Computed values

According to r²SCAN, Zr6RuSb2 in P-62m has a volume per atom of 21.8 Å³/atom.

According to r²SCAN, Ta2Os3Si in P6_3/mmc has a volume per atom of 15.2 Å³/atom.

At the r²SCAN level, Na2AgSbI6 in R3 shows a volume per atom of 37.4 Å³/atom.

At the r2SCAN+U+rVV10 level, MnNbI4 in P-3m1 shows a volume per atom of 33.5 Å³/atom.

At the r²SCAN level, BaCaTa2O6 in P4/mmm shows a volume per atom of 13.2 Å³/atom.

According to rev-vdW-DF2, NaSbS2 (sodium antimony disulfide) in Cc has a volume per atom of 24.3 Å³/atom. Measurements on NaSbS2 (P-1) find a volume of 23.95 Å³/atom (diffraction).

According to GGA-PBE, Li5TmOs2Al2 in R-3m has a volume per atom of 17.0 Å³/atom.

According to r2SCAN+rVV10, TlCu4Br5 in I-4 has a volume per atom of 25.3 Å³/atom.

According to r²SCAN, BiGa3S6 in R3 has a volume per atom of 25.3 Å³/atom.

At the GGA-PBE level, HfWO5 in C2/c shows a volume per atom of 17.8 Å³/atom.

At the r2SCAN+U level, CoSnF4 in C2/c shows a volume per atom of 13.4 Å³/atom.

According to r²SCAN, CaNiGe in Pnma (no spin) has a volume per atom of 17.8 Å³/atom.

At the r²SCAN level, CuFe2S3 in Imm2 shows a volume per atom of 18.3 Å³/atom. In experiments on CuFe2S3 (Pnma), the volume is 18.68 Å³/atom (diffraction).

At the r²SCAN level, InN in P63/mmc shows a volume per atom of 12.9 Å³/atom. As measured, InN (P63mc) has a volume of 15.39 Å³/atom (diffraction).

At the r²SCAN level, Cs2Cr3ThO12 in R32 shows a volume per atom of 19.9 Å³/atom.

According to GGA-PBEsol, K2NiF4-type Sr2CoO4 has a volume per atom of 12.4 Å³/atom.

At the GGA-PBE level, Ta6Cu5Al5Si2 in C2/m shows a volume per atom of 14.4 Å³/atom.

According to r²SCAN, YRhB4 in Pbam has a volume per atom of 10.2 Å³/atom.

According to GGA-PBE, SiB4N5 in Imm2 has a volume per atom of 13.6 Å³/atom.

At the r²SCAN level, Li2Hg3Cd6S9 in P1 shows a volume per atom of 24.3 Å³/atom.

At the GGA-PBE level, TlAuTe2 in P4/mbm shows a volume per atom of 33.9 Å³/atom.

According to r²SCAN, CoOsAs4 in P2/m has a volume per atom of 16.2 Å³/atom.

At the r²SCAN level, RbYbSe2 in R-3m shows a volume per atom of 30.3 Å³/atom.

At the r²SCAN level, NiAs-type CoS in P63/mmc shows a volume per atom of 13.1 Å³/atom. When it is measured, the volume is 12.66 Å³/atom (diffraction).

At the r²SCAN level, Hf2Ge in I4/mcm shows a volume per atom of 19.2 Å³/atom.

At the r²SCAN level, Sr2Si(CN2)4 in I-4 shows a volume per atom of 14.4 Å³/atom.

At the r²SCAN level, ZnBeGa2Te5 in P1 (no spin) shows a volume per atom of 29.0 Å³/atom.

According to r2SCAN+rVV10, BaSrHf2O6 in Imm2 has a volume per atom of 14.0 Å³/atom.

At the r²SCAN level, Li4VO4F in P-1 shows a volume per atom of 10.6 Å³/atom.

According to r2SCAN+rVV10, NaGa4Br5 in Cmcm has a volume per atom of 27.0 Å³/atom.

At the r2SCAN+rVV10 level, NiIrPS3 in P2_1 shows a volume per atom of 15.1 Å³/atom.

According to r2SCAN+rVV10, CaCdSn in Pnma has a volume per atom of 26.2 Å³/atom.